Within HSE06 hybrid DFT, ordered GaAs0.75Sb0.25 (R3m) is found to have a calculated E_g of 0.38 eV. In the lab, GaAs0.75Sb0.25 (alloy, F-43m) shows a band gap of 1.08 eV (film, 300 K, photoemission). Within r2SCAN meta-GGA, ZrPdAg2 (I4/mmm) is found to have a calculated E_g of 0.00 eV. CdZn5S4Se2 (P3m1) (on the lattice of MgZn5S4Se2) was studied in HSE06 hybrid DFT, where its calculated E_g equals 1.93 eV. MgCu2GeTe4 (I-42m) was studied in DFT (PBEsol) (remark: doubtful: the gap is so narrow that the bands may be crossed or inverted), where its calculated E_g equals 0.09 eV. Within HSE06 hybrid DFT, Hf2TaTiN2 (Amm2) is found to have a calculated E_g of 0.00 eV. Na2YBiTe4 (P2/m) (under biaxial strain of -1% in the (100) plane) was studied in mTASK, where its calculated E_g equals 2.53 eV. Within HSE06 hybrid DFT, NbVW (P3m1) is found to have a calculated E_g of 0.00 eV. NbAs2 (C2/m) (under biaxial strain of +1.5% in the (001) plane) was studied in DFT-LDA, where its calculated E_g equals 0.00 eV. Experiment gives unstrained NbAs2 (C2/m) a band gap of 0 eV (a metal, no gap). BaSrZrS4 (P2_1/m) was studied in DSH, where its calculated E_g equals 4.07 eV. SrHgSn (P6_3mc) (+1% [0001] uniaxial strain) was studied in r²SCAN+SOC, where its calculated E_g equals 0.00 eV. Within optB86b-vdW, RuRh3 (Cmmm) is found to have a calculated E_g of 0.00 eV. B2AsSb (R3m) (+2.4% biaxial (0001) strain at constant perpendicular cell length) was studied in TM, where its calculated E_g equals 0.68 eV. Ag3VTe4 (P-43m) (-1% biaxial strain in the (110) plane) was studied in HISS (remark: doubtful: the k-points may have missed a band edge, or a crossing of bands), where its calculated E_g equals 1.45 eV. Within r²SCANh, TlCdRhBr6 (P312) is found to have a calculated E_g of 2.55 eV. Within TM, Au2AgCd (P4/mmm) is found to have a calculated E_g of 0.00 eV. Within HISS+SOC, Zr2P2O (C2/m) is found to have a calculated E_g of 0.00 eV. Within WC, D0a TiCu3 (-1% [010] uniaxial strain) is found to have a calculated E_g of 0.00 eV. Ca2CdP2 (P3m1) was studied in r²SCANh, where its calculated E_g equals 1.68 eV. Experiment gives Ca2CdP2 (Cmc21) an optical gap of 1.98 eV (at an unstated temperature, by optical measurements). Within HSE06 hybrid DFT, Sr4Au4BiSb3 (P-43m) is found to have a calculated E_g of 0.00 eV. C5P4 (R3c) (under 1 GPa pressure) was studied in B3LYP, where its calculated E_g equals 3.57 eV. 1T-PtSe2 (+1.5% axial strain along [11-20] at fixed cross-section) was studied in vdW-DF2, where its calculated E_g equals 0.00 eV. When PtSe2 (1T, P-3m1) is measured, the band gap is 0.62 eV (film, bilayer, scanning tunneling spectroscopy). Within TASK, wurtzite AlP (P6_3mc) (under biaxial strain of +2% in the (0001) plane) is found to have a calculated E_g of 2.81 eV. In the lab, unstrained AlP (zincblende, F-43m) shows a band gap of 2.45 eV (298 K, indirect). Within TASK, ordered CdSiP1.5As0.5 (C2) is found to have a calculated E_g of 2.05 eV. Within DFT (PBEsol), Cu2ZnSnSe3Te (Cm) (under biaxial strain of +2.4% in the (001) plane) is found to have a calculated E_g of 0.00 eV.